Calculated properties

1. cubic Laves phase GdRh2: HSE06+D3 Gd spin magnetic moment ms 7.11 μB
2. Ba3Gd2P4S16 (Pbcn): BEEF-vdW Gd spin magnetic moment ms 6.90 μB
3. C15 GdFe2 (Fd-3m): r²SCAN Gd spin magnetic moment ms 7.63 μB, Fe spin magnetic moment ms 2.62 μB
4. Cd1 Cs1 Gd1 Se3 (Cmcm): r2SCAN+D3 Gd spin magnetic moment ms 6.99 μB
5. B6 Gd1 (Pm-3m): rVV10 Gd spin magnetic moment ms 6.76 μB; vs experiment: ordered moment = 6.9 μB (for Gd, neutron diffraction)
6. zircon GdVO4: r2SCAN+rVV10 Gd spin magnetic moment ms 6.87 μB
7. hcp Gd: AM05 Gd spin magnetic moment ms 7.18 μB; vs experiment: ordered moment = 6.44 μB (single crystal, for Gd, local 4f moment by spin density integration, below saturation at unstated measurement temperature, excludes conduction electron polarization, polarized neutron diffraction)
8. Ag2 Gd1 (I4/mmm): vdW-DF3-opt2 Gd spin magnetic moment ms 6.98 μB
9. Gd1 Ru2 (P6_3/mmc): vdW-DF-cx Gd spin magnetic moment ms 6.97 μB, Ru spin magnetic moment ms 0.13 μB
10. tetragonal GdC2: B3LYP Gd spin magnetic moment ms 6.96 μB
11. Ba2 Gd1 In1 Te5 (Cmc2_1): HSEsol Gd spin magnetic moment ms 7.04 μB
12. Gd1 H2 N1 O5 (P2_1): PBE+D3 Gd spin magnetic moment ms 6.83 μB
13. B1 GdN: LDA Gd spin magnetic moment ms 6.83 μB; vs experiment: GdN (Fm-3m): ordered moment = 7 μB (film, 79.4 nm, for Gd, SQUID saturation magnetisation)
14. Ga1 Gd4 S9 Sb1 (Aea2): r2SCAN+rVV10 Gd spin magnetic moment ms 6.97 μB
15. orthorhombic GdAlO3: BEEF-vdW Gd spin magnetic moment ms 6.83 μB; vs experiment: ordered moment = 6.1 μB (for Gd, below 0.83 of the Néel temperature, neutron diffraction)
16. B4 Fe3 Gd1 O12 (R32): AM05 Gd spin magnetic moment ms 6.81 μB, Fe spin magnetic moment ms 3.74 μB
17. Ba2GdInSe5 (Cmc21): RPBE Gd spin magnetic moment ms 6.89 μB
18. GdPdBi (F-43m): rVV10 Gd spin magnetic moment ms 6.95 μB
19. Gd1 Mn1 O3 (Pnma): LDA Gd spin magnetic moment ms 6.73 μB, Mn spin magnetic moment ms 2.60 μB
20. Gd1 Rh1 (Pm-3m): PBE+D3 Gd spin magnetic moment ms 6.96 μB, Rh spin magnetic moment ms 0.08 μB
21. B3 Cd4 Gd1 O10 (Cm): revPBE+D3 Gd spin magnetic moment ms 6.78 μB
22. rock-salt GdAs: revPBE+D3 Gd spin magnetic moment ms 6.93 μB
23. Gd1 In3 (Pm-3m): HSE06+D3 Gd spin magnetic moment ms 7.18 μB
24. Ba1 Cu1 Gd2 O5 (Pnma): revPBE Gd spin magnetic moment ms 6.81 μB, Cu spin magnetic moment ms 0.54 μB